## Pb2SSe2TeZn2 [Amm2]
v2-sregTM results
mean electron mass: 0.34 m_e

## HfMnMo2 [F-43m]
vdW-DF3-opt1 results
density of states within about 0.2 eV of the Fermi level: 0.773 states/eV per atom
mean Fermi velocity: 4.038 10⁵ m/s

## Ge4LiTiZr4 [P4/m]
revTPSS results
remark: doubtful: it includes the strain energy of another functional's geometry
energy of formation: -0.83 eV/atom

## C5FeO5 [C2/c], external pressure of 2 GPa
HSE06+D3 results
lattice constant a: 11.23 Å
lattice constant b: 6.463 Å
lattice constant c: 8.845 Å
density: 2.136 g/cm³
mean distance to the nearest neighbour: 1.201 Å
shortest distance from Fe to its first shell of neighbours: 1.773 Å
experimental value: C5FeO5 (C2/c): a = 11.71, b = 6.8, c = 9.28 Å (X-ray diffraction, on the paper's own axes)

## Ta2Te3 [C2/m], under uniaxial strain of -1.5% in the [010] direction
r2SCAN+D3(BJ) results
lattice constant a: 14.69 Å
lattice constant b: 3.463 Å
lattice constant c: 12.25 Å
density: 9.473 g/cm³
mean distance to the nearest neighbour: 2.800 Å
shortest distance from Te to its first shell of neighbours: 2.780 Å
experimental value: Ta2Te3 (C2/m): b = 3.5, c = 12.237 Å (powder, Guinier X-ray diffraction, on the paper's own axes)

## MgAu2CoC [P4/mmm]
GGA-PBEsol results
volume: 14.0 Å³/atom

## Ag3Co4Ni [R-3m]
EAM (force field) results
volume: 13.6 Å³/atom

## RuNiAg2Al6 [Amm2]
PET-OMat-S (machine-learned potential) results
lowest optical phonon at the zone centre (negative if imaginary): -73.17 cm⁻¹

## Ga2AlB2As5 [Cm], +0.5% biaxial strain in the (010) plane
HSE results
computed smallest direct gap: 1.170 eV

## Ag2CoCu3Sn2 [Pm]
PET-OMat-S (machine-learned potential) results
volume: 15.8 Å³/atom

## AgCu2 [Cmcm], [100]–[010] shear strain: +4.5%
DFT-LDA results
density of states within about 0.2 eV of the Fermi level: 0.302 states/eV per atom

## Ca3V2O8 [C2/m], -1.5% uniaxial strain along [010]
r²SCAN results
mean electron mass: 2.08 m_e

## S2Se2SnV [C2/m]
SCAN+rVV10 results
net moment: 0.17 μB/atom

## Cu4Nb2Ti3 [P-3m1], in the Nb2Ti3Mo4 lattice
SevenNet-l3i5 (machine-learned potential) results
shear modulus (Hill average): 21.08 GPa
Young's modulus (Hill average): 58.47 GPa
elastic constant C11: 131.9 GPa
elastic constant C12: 65.28 GPa
elastic constant C13: 54.37 GPa
elastic constant C33: 164.8 GPa

## MgCo2O4 [Fd-3m]
DSH results
computed band gap: 5.85 eV

## Ba4BiO6 [R-3c], +2.4% biaxial strain in the (10-10) plane, other dimensions held
r2SCAN+D3(BJ)-ATM results
density of states within about 0.4 eV of the Fermi level: 0.235 states/eV per atom